Formula	Space group	System	Theory	Remark	Result	expt.
MoWO5	Amm2	-	SevenNet-l3i5 (machine-learned potential)	-	Voigt–Reuss–Hill shear modulus 59.91 GPa; E_VRH 161.2 GPa; ν_H 0.345; polycrystalline longitudinal sound velocity 6.497 km/s; transverse sound velocity v_t of the polycrystalline aggregate 3.159 km/s; elastic Debye temperature θ_D 436.2 K	-
face-centered cubic Ru	-	-	GFN1-xTB (tight binding)	-	average volume per atom 14.0 Å³/atom	Ru (P63/mmc): volume 13.57 Å³/atom (diffraction)
half-Heusler AgMgSb	-	+2.4% biaxial strain in the (001) plane, other dimensions held	LDA	-	average DOS within approximately ±0.2 eV of the Fermi level 0.181 states/eV per atom; average band velocity magnitude at E_F 7.177 10⁵ m/s	-
orthorhombic ZrSi	Cmmm	-	WC	-	average volume per atom 17.7 Å³/atom	ZrSi (Cmcm): volume 17.49 Å³/atom (diffraction)
GeSi2	P3m1	-0.8% biaxial strain in the (11-20) plane	PBEsol	without LO-TO splitting	highest-frequency Γ mode without LO–TO splitting 492 1/cm	-
triclinic SnGe2Te3	P1	P1 order with 50% unlike pairs	PET-OMat-S (machine-learned potential)	-	average volume per atom 30.1 Å³/atom	-
trigonal SnSi3O8	P3	-	PBEsol	-	average volume per atom 17.6 Å³/atom	-
zinc-blende HgSe	F-43m	+3% biaxial strain in the (001) plane	MACE-MPA-0 (machine-learned potential)	without LO-TO splitting	highest-frequency Γ mode without LO–TO splitting 104 1/cm	unstrained HgSe (F-43m): highest zone-centre phonon 133 cm⁻¹ (90 K, Raman scattering)
tetragonal Al2Zn	I4/mmm	at 4 GPa	revPBE	-	average volume per atom 15.6 Å³/atom	-
monoclinic Ge3Si	C2/m	+2% uniaxial strain along [001]	HSE06	-	calculated electronic band gap 0.83 eV	-
NbTi5C2N2	C2	-1% biaxial strain in the (001) plane	r2SCAN	-	lattice parameter along the a axis 9.015 Å; unit cell dimension b 5.238 Å; unit-cell edge length c 5.773 Å; density 5.499 g/cm3; mean distance to the closest neighbouring atom 2.090 Å; shortest N–X distance (X in the first shell) 2.080 Å	-
orthorhombic NiCo3Si8	Cmmm	+1% uniaxial strain along [100]	PBE	-	maximum first-shell Co–neighbour separation r_max 2.335 Å; mean lateral strain ε_lat -0.311 %	-
SrCaZr2O6	P4/mmm	-	rigid-ion Morse (force field)	-	bulk elastic modulus 184 GPa	-
ZrO2	P42/nmc	-1.2% biaxial strain in the (001) plane	PBE	-	(001) out-of-plane strain 0.538 %	-
NaCl-type HfC	-	+1% uniaxial strain along [001]	AM05	doubtful: the differences between the cells may be largely numerical noise or rounding	minimum optical phonon frequency ω_min at the Γ point (imaginary modes negative) 422.0 1/cm	-
cubic S	Pm-3m	-	PBEsol	-	average volume per atom 16.4 Å³/atom	S (Fddd): volume 25.52 Å³/atom (diffraction)